{"formula": "chalcopyrite MgSiP2", "sg": "I-42d", "case": "-2% uniaxial strain along [110]", "xc": "r²SCAN+D3(BJ)", "orientationally averaged electronic relative permittivity εr,∞": 7.710, "long-wavelength refractive index n∞ averaged over polarisation directions": 2.777, "experiment": "unstrained MgSiP2 (I-42d): electronic permittivity = 7.622 (single crystal, along c, ellipsometry)"}
{"formula": "Al2 Ga1 N4 Y1", "sg": "Pm, No. 6", "xc": "DFT-r2SCAN", "theoretical band gap [eV]": 2.58}
{"formula": "CoBiTe", "sg": "Pmn21", "xc": "DFT-r2SCAN", "remark": "without LO-TO splitting", "highest phonon wavenumber at q = 0 (without LO–TO splitting) [cm⁻¹]": 236}
{"formula": "Sb1 Sc2 Se1", "sg": "R3m, No. 160", "case": "same cell size and shape as Sc2SbTe", "xc": "DFT-r2SCAN", "basal-plane resistivity due to electron-phonon scattering at room temperature [μΩ cm]": 102.8, "phonon resistivity ρph parallel to c at room temperature [μΩ cm]": 268.4, "electron-phonon coupling parameter": 0.842, "mean free path of electrons at room temperature [nm]": 1.888}
{"formula": "NaCl-type indium(III) arsenide", "xc": "DFT-r2SCAN", "volume per atom [A^3/atom]": 23.0, "experiment": "InAs (F-43m): volume = 27.79 Å³/atom (diffraction)"}
{"formula": "Ge1 O4 Pb1 Zn1", "sg": "Pmc21, No. 26", "xc": "DFT (LDA)", "ΔHf [eV per atom]": -1.21}
{"formula": "BaMg2O3", "sg": "Immm", "xc": "DFT-HSE06", "ΔHf [eV per atom]": -2.72}
{"formula": "Be2 Hg1 Mg1 Se4", "sg": "I-4, No. 82", "xc": "DFT-r2SCAN", "remark": "without LO-TO splitting", "highest phonon wavenumber at q = 0 (without LO–TO splitting) [cm⁻¹]": 496}
{"formula": "ThSF2", "sg": "Pmmn", "xc": "SevenNet-0+D3(BJ) (machine-learned potential)", "remark": "without LO-TO splitting", "highest phonon wavenumber at q = 0 (without LO–TO splitting) [cm⁻¹]": 387}
{"formula": "Ba1 Br2 Sr1 Te1", "sg": "P2/m, No. 10", "xc": "HSE06+D3(BJ)", "theoretical band gap [eV]": 3.33}
{"formula": "Al2 As2 Ga1 Sb1", "sg": "I-4m2, No. 119", "xc": "PET-OMat-S (machine-learned potential)", "bulk modulus B [GPa]": 57}
{"formula": "Bi3 Ga5 In1 P3", "sg": "P3m1, No. 156", "xc": "DFT-PBEsol", "bulk modulus B [GPa]": 52}
{"formula": "Ga4 P1 Sb3", "sg": "P-43m, No. 215", "case": "ε_[111] = -1.5%, uniaxial", "xc": "AM05+SOC", "density of states within about 0.2 eV of the Fermi energy [states/eV per atom]": 0.031}
{"formula": "C11b Ti2Pd", "xc": "DFT-r2SCAN", "density of states within about 0.2 eV of the Fermi energy [states/eV per atom]": 0.581, "average electron speed at the Fermi level [10⁵ m/s]": 4.446}
{"formula": "SrCaGa", "sg": "P4/nmm", "xc": "DFT-HSE06", "lowest zone-centre optic mode frequency (negative when imaginary) [cm⁻¹]": 64.78}
{"formula": "Ni2 Pd1 Sn4", "sg": "R-3m, No. 166", "case": "P = 4 GPa", "xc": "MACE-MPA-0 (machine-learned potential)", "remark": "without LO-TO splitting", "highest phonon wavenumber at q = 0 (without LO–TO splitting) [cm⁻¹]": 211}